Calculated properties

HoCu3S3 in R-3 by r2SCAN+rVV10 → enthalpy of formation -1.03 eV atom⁻¹
zircon-type LuVO4 in I41/amd by r2SCAN+rVV10 → enthalpy of formation -3.29 eV atom⁻¹
NaHf3N4 in R-3m, no. 166 by r²SCAN → enthalpy of formation -1.70 eV atom⁻¹
PtSnS in Pmn21, no. 31 by r2SCANh → enthalpy of formation -0.68 eV atom⁻¹
CdAlCl4 in C2/m, no. 12 by r2SCAN+rVV10 → enthalpy of formation -1.55 eV atom⁻¹
Na5AuBi2 in P-6m2, no. 187 by r2SCAN+rVV10 → enthalpy of formation -0.41 eV atom⁻¹
Pb2MoO5 in Cc, no. 9 by r²SCAN → enthalpy of formation -1.75 eV atom⁻¹; vs experiment: Pb2MoO5 (C2/m): formation enthalpy -1.651 eV/atom (298.15 K, solution calorimetry)
NaCdBr3 in R3c, no. 161 by r2SCAN+rVV10 → enthalpy of formation -1.31 eV atom⁻¹